- ZrTi3Si8 in C222, +1% isotropic strain within the (001) plane: PBE volume per atom 15.1 Å^3/atom
- LiBiF6 in R-3: PET-OMat-S (machine-learned potential) volume per atom 15.0 Å^3/atom; vs experiment: volume = 13.55 Å³/atom (diffraction)
- ZrGe5N8 in R-3m: PBEsol volume per atom 10.7 Å^3/atom
- RuNiSi2 in P21: SevenNet-l3i5 (machine-learned potential) volume per atom 12.4 Å^3/atom
- GaAl2P2Sb in Imm2: r²SCAN volume per atom 23.1 Å^3/atom
- PdNi6Cu2Sn3 in P-3m1, -3% isotropic strain within the (0001) plane: PET-OMat-S (machine-learned potential) volume per atom 13.1 Å^3/atom
- ZrRu2Nb2N5 in Imm2, external pressure of 5 GPa: MACE-MPA-0 (machine-learned potential) volume per atom 10.7 Å^3/atom
- KPtS6I in P312, -0.75% isotropic strain within the (10-10) plane: MACE-MPA-0 (machine-learned potential) volume per atom 29.7 Å^3/atom